crystal, space group, system, measured, method, remark, calculated Eg [eV]
V6RhGa, Pm-3, -2.25% biaxial strain in the (110) plane, -, vdW-DF3-opt1, -, 0.00
GaCr3N, "Cmcm, orthorhombic", in the Ti3GaN lattice, -, HSE12s, -, 0.00
InSb (indium antimonide), "Pmna, orthorhombic", "ε_[001] = -1.5%, uniaxial", "unstrained InSb (F-43m): band gap = 0.17 eV (298 K, direct)", HSE, -, 0.00
SrBr2 (strontium bromide), "P63/mmc, hexagonal", -, -, HSE, -, 3.96
AlZnAgPd, "P42/mmc, tetragonal", -, -, HSE, -, 0.00
V5Ti4, "I4/mmm, tetragonal", -, -, GGA-PBEsol, -, 0.00
Mg7S2Se2Te3, R3m, "-2.25% biaxial strain in the (11-20) plane, other dimensions held", -, HSE, -, 2.39
C4H9PO4Se, "Pc, monoclinic", -, -, evGW@r²SCAN, -, 7.43
Zr3HfS3Se5, "Cm, monoclinic", -, -, r²SCAN+D3(BJ), -, 0.76
NiGeO2, "P1, triclinic", -, -, HSE, -, 1.67
C20H12N4S4, "C2/c, monoclinic", external pressure of 3 GPa, -, GW (G₀W₀@r²SCAN), -, 2.46
Cd2SnPb3Te6, "P-3m1, trigonal", "P-3m1 ordering, 17% unlike pairs", -, HSE, -, 0.34
LaMg2Y, "Fm-3m, cubic", -, -, r²SCAN, -, 0.00
In4AlAs5, Cm, -, -, HSE, -, 0.84
Li2InNaRb4Te4, "I-42m, tetragonal", -, -, HSE, -, 1.50
Ga2Te5 (digallium pentatelluride), "I4/m, tetragonal", shear strain of +3.38% between the [001] and [100] directions, "Ga2Te5 (I4/m): smallest direct gap = 1.36 eV (film, optical absorption corrected for scattering)", HSE, -, 1.62
SnNb7, "I4/mmm, tetragonal", -, -, r²SCAN, -, 0.00
SnGe4S3Te2, "R3m, rhombohedral", -, -, LDA, doubtful: it relaxed to a cell whose proportions differ from the given one's by over 8%, 0.23
SnNiRe, "F-43m, cubic", -, -, PBEsol+SOC, -, 0.00
MgIn2SnN4, Pmm2, -, -, HSE, -, 0.85
MgScTi4Co6, I4/mmm, at 15 GPa, -, optB88-vdW, -, 0.00
CuGdSTe, "R-3m, rhombohedral", -, -, HSE, -, 1.71
CaO2 (calcium peroxide), "C2/c, monoclinic", -, -, evGW0@r²SCAN, -, 7.00
Sc6Mg2O, "Fm-3m, cubic", "biaxially strained by -4.5% in the (110) plane, cell otherwise fixed", -, revTPSS, -, 0.00